Simulation summary

[r2SCAN meta-GGA] WFeCo2H in P4/mmm: atomic volume = 9.5 Å3/atom
[r²SCAN+rVV10] rhombohedral Ti2AsSe2 in No. 166: enthalpy of formation = -1.19 eV per atom
[DFT-LDA] ZrCl in R-3m: enthalpy of formation = -1.50 eV per atom; vs experiment: formation enthalpy -63 kcal/mol (single crystal, 298.15 K)
[r2SCAN meta-GGA] tetragonal PrPd2Bi2 in No. 129 (remark: 4f moments left out): net spin moment = 0.00 μB/atom
[r2SCAN meta-GGA] orthorhombic ordered Cs0.5Rb0.5Se0.25S0.75 in No. 25: net spin moment = 0.00 μB/atom
[r2SCAN meta-GGA] Mn2RuP2 in P42/nmc: ρ = 6.79 g/cm3, E_hull (compound itself excluded from the hull) = 68 meV per atom, cohesive energy per atom = 4.46 eV per atom, total DOS at the Fermi energy = 0.16 per eV per atom
[r2SCAN meta-GGA] cubic GdLuAl6 in No. 225: maximum magnetic moment on an individual atom = 7.14 Bohr magnetons, μ_0M = 0.00 T, Fermi-level spin polarization magnitude = 0.0 %, energy of the lowest non-ferromagnetic order relative to the ferromagnetic state = -48 meV per magnetic atom
[HSE06 hybrid DFT] rhombohedral LiTaO3 (lithium metatantalate) in No. 167: atomic volume = 10.6 Å3/atom; vs experiment: LiTaO3 (R3c): volume 10.57 Å³/atom (293 K, diffraction)
[r2SCAN meta-GGA] TaO2F in P4/mmm: ρ = 6.37 g/cm3, E_hull (compound itself excluded from the hull) = 132 meV per atom, cohesive energy per atom = 6.71 eV per atom
[r²SCAN+rVV10] Cs3W2Br9 in R3m: theoretical electronic band gap = 1.83 eV
[DFT (PBE)] rhombohedral BaLaFe7 in No. 166: ρ = 7.39 g/cm3, E_hull (compound itself excluded from the hull) = 301 meV per atom, cohesive energy per atom = 4.20 eV per atom, total DOS at the Fermi energy = 1.03 per eV per atom
[r²SCAN+rVV10] La2O(CN2)2 in Pm: atomic volume = 14.5 Å3/atom
[HSE06 hybrid DFT] triclinic NaP2ON3 in No. 1: net spin moment = 0.00 μB/atom
[DFT (PBE)] tetragonal TmScPt6B2 in No. 99: enthalpy of formation = -0.88 eV per atom
[r²SCAN+rVV10] orthorhombic CsTlSnSe3 in No. 36: atomic volume = 33.8 Å3/atom
[DFT (PBEsol)] rhombohedral ordered Sr0.5Ca0.5NbO3 in No. 146: ρ = 5.05 g/cm3, total DOS at the Fermi energy = 0.35 per eV per atom
[r2SCAN meta-GGA] Ti3P in Pnma: theoretical electronic band gap = 0.00 eV
[r2SCAN meta-GGA] Ho5Pd2Bi in I4/mcm (remark: 4f levels left out): theoretical electronic band gap = 0.00 eV
[r²SCAN+rVV10] orthorhombic Na4HgAs2 in No. 71: net spin moment = 0.00 μB/atom
[r²SCAN+rVV10] Sc2ZrAs2Se2 in P2/c: enthalpy of formation = -1.59 eV per atom
[r2SCAN meta-GGA] orthorhombic Ti2NiP2 in No. 31: atomic volume = 14.1 Å3/atom
[r2SCAN meta-GGA] W2IrB2 in Immm: enthalpy of formation = -0.32 eV per atom
[r2SCAN meta-GGA] tetragonal Cr4Ti4N7 in No. 123: atomic volume = 9.7 Å3/atom
[r²SCAN+rVV10] BaB2O4 in C2/c: K_0 = 67 GPa; vs experiment: BaB2O4 (phase not stated): bulk modulus 60.6 GPa